Computed values

According to MACE-MPA-0 (machine-learned potential), KNaSb$_2$O$_6$ (R3, #146) has a K$_0$ of 51 GPa.
According to DFT (PBE), the ordered Ta$_{0.25}$Nb$_{0.75}$N (100) surface (Imm2, #44) (d$_{slab}$ = 4.4 Å) has a density of states within about 0.2 eV of the Fermi energy of 0.724 states/eV per atom.
At the rev-vdW-DF2 level, ordered FeS$_{0.5}$Se$_{0.5}$ (P4mm, #99) shows a ΔH$_f$ of -0.5 eV per atom.
According to PBEsol+D3(BJ), the wurtzite GaP (11$\bar{2}$0) surface (d$_{slab}$ = 7.8 Å) has a computed lowest direct bandgap of 1.790 eV. Experimentally, GaP (wurtzite, P63mc) has a band gap of 2.13 eV (nanostructure, 4 K).
According to DFT (PBEsol), a neutral Mo vacancy (site 1 of 2) in TaWMo2P4 (Amm2) (24-atom cell) has a mean outward displacement of first-shell atoms from the defect site of -0.076 Å and a maximum host-atom displacement of 0.089 Å.
At the rigid-ion Morse (force field) level, ordered Mg$_{0.5}$Zn$_{0.5}$O (R3m, #160) shows a volume of 12 A^3/atom.
At the DFT-LDA level, a neutral Br interstitial in rhombohedral CsGeBr$_3$ (35-atom cell, μ$_i$ = μ$_i$(pure element)) (remark: doubtful: it includes the strain energy of another functional's geometry) shows a defect formation enthalpy ΔH$_f$ of -0.3 eV.
At the DFT-LDA level, a (110)-oriented slab of PbSe (approx. thickness 15 Å, Cd instead of the outermost Pb) shows an E$_{vac}$ − E$_{VBM}$ of 5.0 eV.
At the DFT-LDA level, the (11-20) surface of Sn2GeSeTe2 (P3m1) (4.3 Å film) (remark: doubtful: it includes the strain energy of another functional's geometry) shows a surface formation energy of 0.3 J/m^2.
At the DFT (PBEsol) level, the FeCo$_3$ (001) surface (C2/c, #15) (d$_{slab}$ = 4.0 Å) shows a work function of 5.1 eV.
According to DFT (PBE), the (11-20) surface of GaInAsSb (P3m1) (6.5 Å film) has an electron affinity of 4.2 eV.
According to HSE06 hybrid DFT, the BiCuSeO (100) surface (P4/nmm, #129) (d$_{slab}$ = 3.9 Å) has an E$_{vac}$ − E$_{VBM}$ of 4.3 eV.
At the DFT (PBEsol) level, LaYSc$_2$O$_6$ (R3, #146) shows a length of lattice vector a of 5.778 Å and a cell parameter along the c axis of 14.82 Å.
According to r2SCAN meta-GGA, the (11-20) surface of MoGeC2 (P3m1) (4.8 Å film) has a density of states within about 0.2 eV of the Fermi energy of 0.279 states/eV per atom.
At the DFT-LDA level, the Ti$_4$InC$_2$Sb (11$\bar{2}$0) surface (P$\bar{6}$m2, #187) (d$_{slab}$ = 4.8 Å) shows a work function of 4.2 eV.
According to PBE+D3(BJ), InP$_3$ (R$\bar{3}$m, #166) has a density of states within about 0.4 eV of the Fermi energy of 0.137 states/eV per atom.
According to SevenNet-l3i5 (machine-learned potential), a Sb atom occupying a Ge lattice site (next to 4 Ge) in ordered Sn$_{0.5}$Ge$_{0.5}$ (P3m1, #156) (1-in-12 replacement) has a substitution energy E$_{sub}$ of 0.2 eV.
At the PW91 level, LaIr2 (Fd-3m) shows a density of states within about 0.4 eV of the Fermi energy of 0.682 states/eV per atom.
According to LAK, a S atom occupying a N lattice site in Cs$_3$Y$_3$N$_2$ (P$\bar{6}$2m, #189) (1-in-6 replacement) has a density of states within about 0.4 eV of the Fermi energy of 0.893 states/eV per atom.
At the DFT (PBEsol) level, the rock-salt NiH (001) surface (d$_{slab}$ = 7.3 Å) shows a work function of 5.0 eV.
According to DFT (PBE), a neutral C interstitial in HfMoN2 (P-6m2) (36-atom cell, from the pure elements) has a defect formation enthalpy ΔH$_f$ of 4.3 eV.
According to DFT (PBE), the TiVO$_4$ (100) surface (Cmmm, #65) (d$_{slab}$ = 9.7 Å) (remark: doubtful: it includes the strain energy of another functional's geometry) has a surface formation energy of 0.6 J/m^2.
According to DFT (PBEsol), GaAlAsSb (Cm, #8) has a volume of 26 A^3/atom.
According to HSEsol, Li$_2$ScBiS$_4$ (C2/m, #12) has a computed band gap E$_g$ of 2.5 eV.
At the r2SCAN meta-GGA level, the cubic Rb$_2$S (111) surface (d$_{slab}$ = 13.6 Å) shows a surface formation energy of 0.2 J/m^2.
At the DFT (PBEsol) level, a nanosheet of BiP$_2$V$_3$C$_6$ shows a mean nearest-neighbour (NN) spacing of 1.901 Å, an out-of-plane distance between the outermost atoms of 3.769 Å, a length of lattice vector a of 5.384 Å, an average distance d$_{avg}$ from Bi to the 3 nearest atoms of 2.357 Å and an average distance d$_{avg}$ from P to the 3 nearest atoms of 1.853 Å.
According to DFT (PBE), a Zr atom occupying a W lattice site in TaWMoN$_3$ (P3m1, #156) (1-in-4 replacement) has a density of states within about 0.4 eV of the Fermi energy of 0.381 states/eV per atom.
According to r2SCAN meta-GGA, a S atom occupying a N lattice site in VN (P6$_3$/mmc, #194) (12.5% S doping) has a length of lattice vector a of 2.815 Å, a cell parameter along the c axis of 5.372 Å, a ⟨d⟩ from the doped site to its 6 NNs of 2.227 Å and a per-atom volume change ΔV/V$_0$ of 6.938 %.
At the SCAN level, neutral antisite W on the Mo sublattice in ordered Mo$_{0.5}$W$_{0.5}$O$_3$ (P4mm, #99) (32-atom cell, μ$_i$ = μ$_i$(pure element)) (remark: doubtful: it includes the strain energy of another functional's geometry) shows a defect formation enthalpy ΔH$_f$ of -0.6 eV.
According to PBE+D3, In$_4$Ga$_2$Se$_3$S$_3$ (Cm, #8) has a direction-averaged hole mass m$_h$ (harmonic mean) of 0.367 m₀.
According to PBE+D3(BJ), a sheet of HfZrSe4 (C2/m) (3 layers) has a mean nearest-neighbour (NN) spacing of 2.673 Å, an out-of-plane distance between the outermost atoms of 15.33 Å and an average interlayer distance d of 6.069 Å.
At the DFT (PBEsol) level, the CuAl$_3$ (111) surface (Pm$\bar{3}$m, #221) (d$_{slab}$ = 9.1 Å) shows a computed band gap E$_g$ of 0.0 eV.